a (1 1 0)-oriented MnNiO2 surface in P4/mmm (4.4 Å film) was studied in DFT (PBE) (remark: not the ground state), where its theoretical E_gap equals 0.00 eV.
InKS2 in R-3m was studied in HSE06@PBE, where its theoretical E_gap equals 2.83 eV.
a (1 1 1)-oriented AsLi3 surface in Pm-3m (4.5 Å film) was studied in r2SCAN meta-GGA, where its theoretical E_gap equals 0.20 eV.
Within DFT (PBE), a (0 0 1)-oriented Al2CoNi surface in P21 (4.6 Å film) is found to have a theoretical E_gap of 0.00 eV.
a (0 0 1)-oriented ordered Ge0.5Sn0.5O2 surface in P21/c (5.1 Å film) was studied in HSE06@PBE, where its theoretical E_gap equals 2.65 eV.
Within SCAN, TaV in Cmmm is found to have a theoretical E_gap of 0.00 eV.
Within DFT (PBEsol), BaNi2As2 in C2/m is found to have a theoretical E_gap of 0.00 eV. Measurements on it find a band gap of 0 eV (a metal, no gap).
a (1 0 0)-oriented InLu2Pd2 surface in P4/mbm (7.6 Å film) was studied in DFT (PBEsol), where its theoretical E_gap equals 0.00 eV.
A two-dimensional (2D) nanosheet of Bi2STe2 was studied in DFT (PBEsol), where its theoretical E_gap equals 0.88 eV.
wurtzite CdS was studied in DFT (PBE), where its theoretical E_gap equals 1.07 eV. In the lab, it shows a band gap of 2.42 eV (bulk).
a (11-20)-oriented ordered InP0.5As0.5 surface in R3m (8.6 Å film) was studied in HSE06 hybrid DFT, where its theoretical E_gap equals 1.63 eV.
S2ScTl in P63/mmc was studied in DFT (PBEsol), where its theoretical E_gap equals 0.76 eV. Measurements on it find a band gap of 1.51 eV (optical).
Within AM05, a two-dimensional (2D) nanosheet of BrCdCl5Ti is found to have a theoretical E_gap of 1.83 eV.
Within r2SCAN+rVV10, a (1 1 0)-oriented rock-salt ClCs surface (7.3 Å film) is found to have a theoretical E_gap of 4.68 eV. In experiments on bulk ClCs (Pm-3m), the band gap is 8.4 eV (approximate, exciton absorption not clearly separated, optical absorption).
A sheet of In2SeS in R3m (1 layer) was studied in PBE0@PBE, where its theoretical E_gap equals 3.15 eV.
orthorhombic perovskite LaO3Sc was studied in r2SCAN+D3(BJ), where its theoretical E_gap equals 4.51 eV. Experiment gives it a band gap of 6.0 eV (onset of optical conductivity).
Within DFT (PBE), ordered VAs0.5P0.5 in Amm2 is found to have a theoretical E_gap of 0.00 eV.
ordered ZnSe0.2Te0.8 in I-4 was studied in HSE06@PBE, where its theoretical E_gap equals 2.15 eV.
Within HSE06 hybrid DFT, a (0001)-oriented KMo3S3 surface in P63/m (4.4 Å film) is found to have a theoretical E_gap of 0.82 eV.
A (001) film of TiAl4 (about 10 Å thick ({310} on the underlying cubic axes), with Ni for the outermost Al) was studied in DFT (PBE), where its theoretical E_gap equals 0.00 eV.
Within DFT (PBEsol), a (0 0 1)-oriented Mo2Re surface in Fmmm (19.9 Å film) is found to have a theoretical E_gap of 0.00 eV. As measured, bulk Mo2Re (phase not stated) has a band gap of 0 eV (a metal, no gap).
Within r2SCAN meta-GGA, a (0 1 0)-oriented ordered Ta0.5Nb0.5Al3 surface in C2/m (9.6 Å film) is found to have a theoretical E_gap of 0.00 eV.
A two-dimensional (2D) nanosheet of AsB in P63/mmc (2 layers) was studied in HSE06 hybrid DFT, where its theoretical E_gap equals 0.59 eV. In experiments on bulk AsB (zincblende, F-43m), the band gap is 1.82 eV.
Within r2SCAN meta-GGA, a two-dimensional (2D) nanosheet of Ge3H (with F for the outermost H) (remark: doubtful: the gap is so narrow that the bands may be crossed or inverted) is found to have a theoretical E_gap of 0.14 eV.